Calculated properties

compound & space group & system & method & remark & result & experiment \\
\hline
SnSi5C6 & P3m1 & -0.8% biaxial strain in the (0001) plane & r2SCAN & - & a 3.134 Å; c lattice constant 15.62 Å; mass density 4.141 g/cm³; ⟨dNN⟩ 1.893 Å; min. Sn–1NN distance 2.041 Å; distance from tin to the furthest atom in its first coordination sphere 2.197 Å & - \\
LaEuPo2 & P4/mmm & +1.5% shear strain between [001] and [100] & HSE06 & - & magnetization M 1.8 Bohr magnetons per atom & - \\
HfZr4TiN6 & P4mm & - & HSE06 & - & N(E) within ~0.4 eV of EF 0.298 states/eV per atom & - \\
CaInCrF6 & P312 & - & r2SCAN & - & Debye temperature from elastic constants 211.2 K & - \\
Sr3Y2O6 & I4/mmm & - & rVV10 & - & electron effective mass 0.38 m0 & - \\
Rb3YI6 & R-3 & - & HLE16 & - & average ε∞ 2.525; long-wavelength index of refraction (isotropic average) 1.589; birefringence n∥ − n⊥ relative to the optic axis 0.022 & - \\
BeZnAt4 & C2 & - & HSE06+D3 & - & V/N 41 A^3/atom & - \\
Co2HfSi2 & I4/mmm & +1% biaxial strain in the (110) plane & PET-OMat-S (machine-learned potential) & - & softest optical mode frequency at q = 0 (negative if unstable) 122.8 1/cm & - \\
ZnCdAs2O7 & Cc & - & HSE06 & - & formation energy -1.4 eV atom⁻¹ & - \\
Ba2SiGeO6 & P21 & - & HSE06 & - & theoretical Eg^dir 5.928 eV & - \\
YSc2InN4 & P4mm & +2.25% biaxial strain in the (001) plane, other dimensions held & PBEsol & - & theoretical Eg^dir 0.385 eV & - \\
Hf2Co3Al & Cmmm & - & r2SCAN & without LO-TO splitting & highest optical phonon frequency at Γ 308 1/cm & - \\
rock-salt zirconium mononitride & Fm-3m & -1.6% biaxial strain in the (111) plane & r2SCAN & doubtful & elastic strain energy 8.363 meV atom⁻¹ & - \\
InScN2 & I-42d & - & PET-MAD-S 1.6+D3(BJ) (machine-learned potential) & - & V/N 15 A^3/atom & - \\
Ba2Zn4AlGaSn2 & Amm2 & - & r2SCAN & - & a 6.529 Å; unit-cell edge length b 6.565 Å; c lattice constant 11.18 Å; mass density 6.034 g/cm³; ⟨dNN⟩ 2.830 Å & - \\
Au2GeS3 & Cc & - & PBEsol & - & mass density 7.217 g/cm³; ⟨dNN⟩ 2.278 Å; a 6.743 Å; unit-cell edge length b 11.95 Å; c lattice constant 6.669 Å; lattice angle β of the conventional cell 105.3 ° & - \\
FeGa & P6/mmm & - & r²SCAN+SOC & - & magnetization M 1.0 Bohr magnetons per atom & - \\
TiTaZn4 & P4/mmm & - & HSE06 & - & elastic stiffness c33 151.6 GPa; elastic stiffness c44 101.5 GPa; Hill-averaged Poisson ratio 0.263; isotropic aggregate VP 4.784 km/s; polycrystalline transverse sound velocity 2.714 km/s; Debye temperature from elastic constants 362.0 K & - \\
delafossite silver indium oxide & R-3m & +1.2% uniaxial strain along [1-100] & rMS-RPBEl & - & V/N 15 A^3/atom & unstrained AgInO2 (R-3m): volume 14.63 Å³/atom (diffraction) \\
copper(II) oxide & P42/mmc & +1.5% biaxial strain in the (100) plane & vdW-DF-cx & without LO-TO splitting & highest optical phonon frequency at Γ 513 1/cm & unstrained CuO (monoclinic (tenorite), C2/c): highest zone-centre phonon 625 cm⁻¹ (powder, 300 K, Raman spectroscopy) \\
Mg3AuZn2 & P4/mmm & - & r2SCAN & - & formation energy -0.3 eV atom⁻¹ & - \\
CdHfZn & I4mm & - & r2SCAN & - & electron-phonon resistivity at 300 K 17 μΩ cm & - \\
Li4ZnN2 & R-3m & - & r2SCAN & - & formation energy -0.5 eV atom⁻¹ & - \\
hexagonal gallium(II) telluride & P63/mmc & +2.4% uniaxial strain along [1-100], other dimensions held & r²SCAN+D3(BJ) & without LO-TO splitting & highest optical phonon frequency at Γ 284 1/cm & GaTe (P63/mmc): highest zone-centre phonon 287.3 cm⁻¹ (film, 9 nm, Raman) \\